Simulation summary

Formula & Symmetry & Case & Functional & Cell volume per atom [Å^3/atom] & experiment \\
\hline
barium strontium cobalt oxide (BaSr₃Co₄O₁₂) & #25 & - & r²SCAN+U & 12 & - \\
CCOC & #139 & - & DFT-HSE06 & 17 & volume = 15.99 Å³/atom (diffraction) \\
scandium rhodium beryllium boride (Sc₂Rh₅BeB₂) & #127 & - & DFT-r2SCAN & 12 & - \\
praseodymium molybdenum oxide (Pr₂Mo₂O₇) & #88 & - & r²SCAN+U & 13 & - \\
Mn4FeGe3 & P-31m & - & DFT-PBE & 14 & - \\
RuI₂F₄ & #12 & - & r²SCAN+rVV10 & 19 & - \\
lithium lutetium titanium oxide (LiLu₅Ti₂O₁₂) & #9 & - & r²SCANh & 11 & - \\
lithium metaniobate & #107 & - & DFT-r2SCAN & 14 & LiNbO3 (R3c): volume = 10.55 Å³/atom (diffraction) \\
yttrium rhodium boride (Y₃Rh₈B₈) & #21 & - & DFT-PBE & 15 & - \\
rubidium manganese chloride (Rb₂MnCl₅) & #63 & - & r²SCAN+U & 31 & - \\
Si5As3H & P21/m & - & r²SCAN+rVV10 & 21 & - \\
Ni2AlSi & I4/mmm & - & DFT-PBE & 12 & - \\
cesium potassium bismuth phosphide (Cs₂K₄BiP) & #123 & - & r²SCAN+rVV10 & 37 & - \\
V₃In intermetallic & #194 & - & DFT-PBE & 16 & - \\
chromium(IV) fluoride & #109 & - & DFT-r2SCAN & 12 & CrF4 (C2/c): volume = 12.42 Å³/atom (diffraction) \\
CsCl-type MnHg & Pm-3m & - & DFT-r2SCAN & 18 & volume = 18.21 Å³/atom (diffraction) \\
CuPN2 & I-42d & - & DFT-r2SCAN & 10 & - \\
Ba4Cr3Ni5As8 & C2 & - & DFT-r2SCAN & 21 & - \\
thallium uranium oxide (Tl₆UO₁₂) & #148 & - & DFT-r2SCAN & 14 & - \\
potassium iron oxide (K₄FeO₃) & #146 & - & r²SCAN+rVV10 & 20 & - \\
TiCrBN & #63 & - & DFT-r2SCAN & 9 & - \\
Y₁₂Cu₅Ga₂ intermetallic & #44 & - & DFT-r2SCAN & 25 & - \\
cerium nickel boride (CeNiB₄) & #65 & - & DFT-r2SCAN & 10 & - \\
potassium gold sulfide (KAuS₂) & #47 & NM calculation & DFT-r2SCAN & 26 & - \\
lanthanum telluride (La₂Te) & #139 & - & r²SCAN+rVV10 & 32 & - \\
Na₂AuBi intermetallic & #63 & - & DFT-PBE & 28 & - \\
CaCu(CO3)2 & P-1 & - & DFT-r2SCAN & 11 & - \\
Si₂H₃F₅ & #160 & - & r²SCAN+D4 & 15 & - \\
CaB₂S₄ & #82 & - & PBE0 & 18 & - \\
3R-MoS2 & R3m & - & r²SCAN+rVV10 & 18 & volume = 17.68 Å³/atom (diffraction) \\
Na2CdO2 & I41/acd & - & DFT-r2SCAN & 14 & - \\
manganese aluminum iridium oxide (Mn₂AlIrO₆) & #146 & - & r²SCAN+U & 10 & - \\